Calculated properties

Calculations on CSi₇ (space group P3m1, trigonal) with r2SCAN yield a density of states within about 0.2 eV of the Fermi energy of 0.093 states/eV per atom.
Calculations on fluorite-type PtSn2 (space group Fm-3m) (+1.5% uniaxial strain along [111]) with PBE yield a density of states within about 0.2 eV of the Fermi energy of 0.345 states/eV per atom and an average electron speed at the Fermi level of 8.828 10⁵ m/s.
With PBE, we obtain for hexagonal niobium diboride (ε = +2% along [11-20], all other strain components zero) a density of states within about 0.2 eV of the Fermi energy of 0.337 states/eV per atom and an average electron speed at the Fermi level of 8.152 10⁵ m/s.
With PBEsol, we obtain for hexagonal close-packed magnesium metal a density of states within about 0.2 eV of the Fermi energy of 0.427 states/eV per atom, a GH of 20.39 GPa, an E_VRH of 51.90 GPa, an elastic stiffness coefficient c11 of 65.74 GPa, an elastic stiffness coefficient c12 of 26.62 GPa and an elastic stiffness coefficient c13 of 21.78 GPa. Experiment gives it a shear modulus of 16.6 GPa (hcp), a Young's modulus of 45 GPa (hcp, 298 K), a C11 of 59 GPa (hexagonal, single crystal, 298 K, adiabatic), a C12 of 26 GPa (hexagonal, single crystal) and a C13 of 21.4 GPa (single crystal).
Calculations on C15 Zn₂Zr (space group Fd-3m, cubic) with WC yield a density of states within about 0.2 eV of the Fermi energy of 1.228 states/eV per atom.
Calculations on AgIn₃ (space group P-6m2, hexagonal) with r2SCAN yield a density of states within about 0.2 eV of the Fermi energy of 0.373 states/eV per atom, a Drude plasma energy ħω_p averaged over directions of 8.911 eV, a Drude ħω_p (ab-plane component) of 8.901 eV, an unscreened plasma frequency along c of 8.929 eV, a directionally averaged resistivity–mean free path product of 8.792 10⁻¹⁶ Ω m² and a product of resistivity and electron mean free path in the ab plane of 8.643 10⁻¹⁶ Ω m².
Calculations on AlPd₂Sc (space group Fm-3m, cubic) (lattice fixed to that of ScAg₂Al) with LDA yield a density of states within about 0.2 eV of the Fermi energy of 0.505 states/eV per atom and an average electron speed at the Fermi level of 6.150 10⁵ m/s.
Calculations on Li₂PdSb (space group F-43m, cubic) (lattice fixed to that of Li₂PdAl) with rev-vdW-DF2 yield a density of states within about 0.2 eV of the Fermi energy of 0.278 states/eV per atom and an average electron speed at the Fermi level of 8.647 10⁵ m/s.
With r2SCAN, we obtain for ZnLa (space group Pm-3m) a density of states within about 0.2 eV of the Fermi energy of 0.992 states/eV per atom, an average electron speed at the Fermi level of 4.012 10⁵ m/s, a GH of 27.25 GPa, an E_VRH of 68.92 GPa, an elastic stiffness coefficient c11 of 71.93 GPa and an elastic stiffness coefficient c12 of 37.20 GPa.
With PBEsol, we obtain for CsCl-type ruthenium aluminide (biaxially strained by +1.6% in the (001) plane) a density of states within about 0.2 eV of the Fermi energy of 0.801 states/eV per atom, an average electron speed at the Fermi level of 5.502 10⁵ m/s, a Drude plasma energy ħω_p averaged over directions of 7.782 eV, a Drude ħω_p (ab-plane component) of 7.766 eV, an unscreened plasma frequency along c of 7.814 eV and a directionally averaged resistivity–mean free path product of 5.585 10⁻¹⁶ Ω m².
With LDA, we obtain for α-nickel monosulfide (space group P6₃/mmc, hexagonal) (ε = -2.4% along [1-100], all other strain components zero) a density of states within about 0.2 eV of the Fermi energy of 0.574 states/eV per atom, a total energy per atom referenced to zero strain of 5.590 meV atom⁻¹ and a σ (uniaxial, tension positive) of -5.776 GPa.
Calculations on TaW₃ (space group Pm-3m, cubic) with PBE yield a density of states within about 0.2 eV of the Fermi energy of 1.373 states/eV per atom and an average electron speed at the Fermi level of 3.541 10⁵ m/s.
Calculations on AuGeLa (space group P6₃mc, hexagonal) (biaxially strained by -1.5% in the (0001) plane) with LDA (remark: doubtful) yield a density of states within about 0.2 eV of the Fermi energy of 0.253 states/eV per atom.
With MS2, we obtain for SrAl2 (space group Fd-3m) (on the lattice of LaAl2) a density of states within about 0.2 eV of the Fermi energy of 0.455 states/eV per atom.
With PBE, we obtain for rock-salt LuS (space group Fm-3m) (+0.75% biaxial strain in the (001) plane) a density of states within about 0.2 eV of the Fermi energy of 0.437 states/eV per atom, an average electron speed at the Fermi level of 8.857 10⁵ m/s, a total energy per atom referenced to zero strain of 1.596 meV atom⁻¹ and a half-trace of the in-plane stress tensor (compression negative) of 1.916 GPa.
Calculations on rock-salt zirconium mononitride with LDA+SOC yield a density of states within about 0.2 eV of the Fermi energy of 0.325 states/eV per atom and an average electron speed at the Fermi level of 10.38 10⁵ m/s.
With PBEsol, we obtain for GaGeLi (space group P6₃mc, hexagonal) (remark: doubtful) a density of states within about 0.2 eV of the Fermi energy of 0.079 states/eV per atom.
With PBEsol, we obtain for In₂Pt (space group Fm-3m, cubic) a density of states within about 0.2 eV of the Fermi energy of 0.379 states/eV per atom, an average electron speed at the Fermi level of 11.39 10⁵ m/s, a Drude plasma energy ħω_p averaged over directions of 7.809 eV and a directionally averaged resistivity–mean free path product of 9.469 10⁻¹⁶ Ω m².
With PBEsol, we obtain for C15 CaNi₂ (space group Fd-3m, cubic) a density of states within about 0.2 eV of the Fermi energy of 0.887 states/eV per atom, a GH of 47.31 GPa, an E_VRH of 123.2 GPa, an elastic stiffness coefficient c11 of 155.1 GPa, an elastic stiffness coefficient c12 of 78.27 GPa and an elastic stiffness coefficient c44 of 54.36 GPa.
Calculations on CMo₂N₂Nb (space group P3m1, trigonal) with optB86b-vdW yield a density of states within about 0.2 eV of the Fermi energy of 0.331 states/eV per atom.
Calculations on D022 NbNi₃ with PBEsol yield a density of states within about 0.2 eV of the Fermi energy of 0.412 states/eV per atom, an average electron speed at the Fermi level of 4.076 10⁵ m/s, a GH of 100.0 GPa, an E_VRH of 262.6 GPa, an elastic stiffness coefficient c11 of 323.0 GPa and an elastic stiffness coefficient c12 of 201.4 GPa.
With PBE, we obtain for Mo2ZrCN2 (space group P3m1) (on the lattice of Hf2ZrCN2) a density of states within about 0.2 eV of the Fermi energy of 0.663 states/eV per atom.
Calculations on B2 ScRu (space group Pm-3m) with PBEsol yield a density of states within about 0.2 eV of the Fermi energy of 0.902 states/eV per atom, an average electron speed at the Fermi level of 5.299 10⁵ m/s, a GH of 57.40 GPa, an E_VRH of 153.5 GPa, an elastic stiffness coefficient c11 of 257.0 GPa and an elastic stiffness coefficient c12 of 106.7 GPa. Experimentally, it has a Young's modulus of 155 GPa (B2).
Calculations on Heusler Fe₂SnTi (space group Fm-3m, cubic) with PBEsol yield a density of states within about 0.2 eV of the Fermi energy of 0.262 states/eV per atom, an average electron speed at the Fermi level of 1.571 10⁵ m/s, a GH of 116.9 GPa, an E_VRH of 295.1 GPa, an elastic stiffness coefficient c11 of 361.5 GPa and an elastic stiffness coefficient c12 of 129.8 GPa.
With PBE, we obtain for rock-salt niobium monocarbide (space group Fm-3m, cubic) a density of states within about 0.2 eV of the Fermi energy of 0.380 states/eV per atom, an average electron speed at the Fermi level of 7.812 10⁵ m/s, a Drude plasma energy ħω_p averaged over directions of 7.319 eV and a directionally averaged resistivity–mean free path product of 7.263 10⁻¹⁶ Ω m².
With LDA, we obtain for H₂Sn (space group I4/mmm, tetragonal) a density of states within about 0.2 eV of the Fermi energy of 0.222 states/eV per atom and an average electron speed at the Fermi level of 11.06 10⁵ m/s.
With r2SCAN, we obtain for C₂TiV (space group P4/mmm, tetragonal) (lattice fixed to that of TiNbC₂) a density of states within about 0.2 eV of the Fermi energy of 0.495 states/eV per atom and an average electron speed at the Fermi level of 3.949 10⁵ m/s.
With LDA, we obtain for hexagonal silver(I) oxide a density of states within about 0.2 eV of the Fermi energy of 0.607 states/eV per atom and an average electron speed at the Fermi level of 4.042 10⁵ m/s.
Calculations on TiAg2Al (space group P4mm) (on the lattice of TiCu2Al) with WC yield a density of states within about 0.2 eV of the Fermi energy of 0.573 states/eV per atom and an average electron speed at the Fermi level of 4.192 10⁵ m/s.
With PBE, we obtain for AlB2-type YB2 (space group P6/mmm) a density of states within about 0.2 eV of the Fermi energy of 0.325 states/eV per atom, an average electron speed at the Fermi level of 6.030 10⁵ m/s, a Drude plasma energy ħω_p averaged over directions of 5.192 eV, a Drude ħω_p (ab-plane component) of 5.389 eV, an unscreened plasma frequency along c of 4.774 eV and a directionally averaged resistivity–mean free path product of 11.54 10⁻¹⁶ Ω m².
Calculations on face-centered cubic lithium metal (biaxially strained by +1.2% in the (110) plane) with optB86b-vdW yield a density of states within about 0.2 eV of the Fermi energy of 0.497 states/eV per atom, an average electron speed at the Fermi level of 8.019 10⁵ m/s, a Drude plasma energy ħω_p averaged over directions of 6.583 eV, a directionally averaged resistivity–mean free path product of 9.656 10⁻¹⁶ Ω m², a total energy per atom referenced to zero strain of 0.335 meV atom⁻¹ and a half-trace of the in-plane stress tensor (compression negative) of 0.223 GPa. As measured, unstrained Li (Im-3m) has a plasma energy of 6.4 eV (Drude fit to optical data).
With PW91, we obtain for Au5Sn (space group R32) (+1.6% uniaxial strain along [0001]) a density of states within about 0.2 eV of the Fermi energy of 0.237 states/eV per atom.